DFT results

compound  symmetry  case  theory  V/N [A^3/atom]  experiment
Fe2Ga2SiO8  C2/m, #12  -  PBE+U  11.2  -
Cu5CrF8  R-3m, #166  -  PBE+U  14.0  -
YSeH  P-6m2, #187  under uniaxial strain of -1.2% in the [11-20] direction  PBEsol  15.8  -
GaP  I-4m2, #119  -  GFN1-xTB (tight binding)  18.3  GaP (F-43m): volume = 20.24 Å³/atom (diffraction)